{"compound": "ordered NbTe0.5Se1.5", "space_group": "P-6m2", "method": "r²SCAN+rVV10", "energy of formation [eV per atom]": -0.87}
{"compound": "GaHf2Mo", "space_group": "P4/mmm", "method": "DFT (r2SCAN)", "energy of formation [eV per atom]": -0.37}
{"compound": "C12H7FeNO3S3", "space_group": "P21", "method": "r²SCAN+rVV10", "energy of formation [eV per atom]": -0.17}
{"compound": "CuRh2W", "space_group": "Pmmn", "method": "DFT (r2SCAN)", "energy of formation [eV per atom]": -0.16}
{"compound": "BaO4VY", "space_group": "Pnma", "method": "r²SCAN+U", "energy of formation [eV per atom]": -3.23}
{"compound": "Pd6YZn", "space_group": "P4/mmm", "method": "DFT (r2SCAN)", "energy of formation [eV per atom]": -0.58}
{"compound": "RbSrFeBr5", "space_group": "C2/c", "method": "r²SCAN+U+rVV10", "energy of formation [eV per atom]": -1.67}
{"compound": "AuNi4Y", "space_group": "F-43m", "method": "DFT (r2SCAN)", "energy of formation [eV per atom]": -0.34}
{"compound": "Al5LaPtRh", "space_group": "Imm2", "method": "DFT (r2SCAN)", "energy of formation [eV per atom]": -0.91}
{"compound": "HfIr2Nb", "space_group": "P4/mmm", "method": "DFT (r2SCAN)", "energy of formation [eV per atom]": -0.73}
{"compound": "FeIr5V4", "space_group": "P4/mmm", "method": "DFT (r2SCAN)", "energy of formation [eV per atom]": -0.48}
{"compound": "HfTaNb", "space_group": "I4mm", "method": "DFT (r2SCAN)", "energy of formation [eV per atom]": 0.07}
{"compound": "Sc15Si9C", "space_group": "P63mc", "method": "DFT (r2SCAN)", "energy of formation [eV per atom]": -0.83}
{"compound": "Br14Ga3In6", "space_group": "P3", "method": "r²SCAN+rVV10", "energy of formation [eV per atom]": -0.79}
{"compound": "Cl6Na2RbTl3", "space_group": "C2/m", "method": "r²SCAN+rVV10", "energy of formation [eV per atom]": -1.66}
{"compound": "Ba2La4O2Sb3", "space_group": "I4/mmm", "method": "r²SCAN+rVV10", "energy of formation [eV per atom]": -2.00}
{"compound": "Sr2InPuS5", "space_group": "Cmc21", "method": "r²SCAN+rVV10", "energy of formation [eV per atom]": -1.91}
{"compound": "Bi2GaIn6", "space_group": "C2/m", "method": "r²SCAN+rVV10", "energy of formation [eV per atom]": 0.05}
{"compound": "Y3Ni2Ge4", "space_group": "C2/m", "method": "DFT (r2SCAN)", "energy of formation [eV per atom]": -0.84}
{"compound": "FeNbPt4", "space_group": "C2/m", "method": "DFT (r2SCAN)", "energy of formation [eV per atom]": -0.52}
{"compound": "CoPt(NH3)4(C2O4)2·4H2O", "space_group": "I222", "method": "r²SCAN+U+rVV10", "energy of formation [eV per atom]": -0.89}
{"compound": "INaO3", "space_group": "P63", "method": "DFT (r2SCAN)", "energy of formation [eV per atom]": -0.93, "experiment": "INaO3 (Pnma): formation enthalpy -481.8 kJ/mol (298.15 K, National Bureau of Standards evaluation of thermochemical measurements)"}
{"compound": "V2AsN", "space_group": "P63/mmc", "method": "DFT (r2SCAN)", "energy of formation [eV per atom]": -0.86}
{"compound": "Li5Cu4P6", "space_group": "Immm", "method": "DFT (r2SCAN)", "energy of formation [eV per atom]": -0.52}